When monoclinic HgCd<sub>3</sub>Se<sub>4</sub> (No. 12) is calculated with r²SCAN+rVV10, the formation energy is -0.50 eV/atom.
When trigonal Sn<sub>2</sub>As<sub>12</sub>P<sub>7</sub> (No. 147) is calculated with DFT-r2SCAN, the formation energy is 0.05 eV/atom.
We ran r²SCAN+rVV10 on orthorhombic K<sub>2</sub>PtAs<sub>2</sub> (No. 63) and found that its formation energy is -0.59 eV/atom.
When tetragonal HfZrC<sub>2</sub> (No. 123) is calculated with DFT-r2SCAN, the formation energy is -1.04 eV/atom.
In the lab, Ga2Se3 (cubic, F-43m) shows a formation enthalpy of -408.8 kJ/mol (298 K). When beta-Ga<sub>2</sub>Se<sub>3</sub> is calculated with DFT-HSE06, the formation energy is -0.70 eV/atom.
In the lab, PON (alloy, I-42d) shows a formation enthalpy of -371.7 kJ/mol (298 K, high-temperature solution calorimetry in sodium molybdate melt). We ran DFT-HSE06 on cristobalite-type PON (No. 24) and found that its formation energy is -1.22 eV/atom.
When rock-salt ZrS (Fm-3m) is calculated with r²SCAN+rVV10, the formation energy is -1.61 eV/atom.
When rhombohedral CsY<sub>3</sub>Zn<sub>4</sub>Se<sub>2</sub> (No. 166) is calculated with DFT-r2SCAN, the formation energy is -1.04 eV/atom.
We ran DFT (LDA) on LiMgGa2 (P4/mmm) and found that its formation energy is -0.25 eV/atom.
When trigonal CsAlMo<sub>2</sub>O<sub>8</sub> (No. 147) is calculated with DFT-r2SCAN, the formation energy is -2.45 eV/atom.
When cubic La<sub>3</sub>InI<sub>3</sub> (No. 221) is calculated with r²SCAN+rVV10, the formation energy is -1.27 eV/atom.
As measured, FeSe2 (Pnnm) has a formation enthalpy of -109 kJ/mol (give or take 0.052, at 298 K). We ran DFT-r2SCAN on marcasite-type FeSe<sub>2</sub> and found that its formation energy is -0.30 eV/atom.
When Sr2NbO3N (Immm) is calculated with DFT-HSE06, the formation energy is -2.46 eV/atom.
When KBr2Cl (P2/m) is calculated with PBE0, the formation energy is -1.05 eV/atom.
When hexagonal Li<sub>3</sub>CuNb<sub>4</sub>O<sub>8</sub> (No. 194) is calculated with r²SCAN+rVV10, the formation energy is -2.39 eV/atom.
In experiments on CaV2O6 (C2/m), the formation enthalpy is -2329 kJ/mol (298 K, Kubaschewski's thermochemical tables). We ran r²SCAN+rVV10 on monoclinic CaV<sub>2</sub>O<sub>6</sub> (No. 12) and found that its formation energy is -2.84 eV/atom.
We ran DFT-r2SCAN on orthorhombic Rb<sub>3</sub>UTaO<sub>7</sub> (No. 63) and found that its formation energy is -2.84 eV/atom.
We ran r²SCAN+rVV10 on monoclinic La<sub>5</sub>B<sub>2</sub>N<sub>6</sub> (No. 12) and found that its formation energy is -1.60 eV/atom.
As measured, OsSb2 (Pnnm) has a formation enthalpy of -22.2 kJ/mol (powder, high-temperature direct synthesis calorimetry). We ran r²SCAN+rVV10 on marcasite-type OsSb<sub>2</sub> (spin polarisation off) and found that its formation energy is -0.06 eV/atom.
We ran DFT-r2SCAN on orthorhombic MnSiP (No. 41) and found that its formation energy is -0.23 eV/atom.
We ran DFT-r2SCAN on Rb2HfF6 (P-3m1) and found that its formation energy is -3.70 eV/atom.
When rhombohedral Hf<sub>2</sub>BCl<sub>2</sub> (No. 166) is calculated with r²SCAN+rVV10, the formation energy is -1.62 eV/atom.
When hexagonal Zr<sub>2</sub>N<sub>2</sub>Po (No. 194) is calculated with r²SCAN+rVV10, the formation energy is -1.57 eV/atom.
We ran DFT-r2SCAN on cubic Nb<sub>3</sub>AuZn (No. 198) and found that its formation energy is -0.13 eV/atom.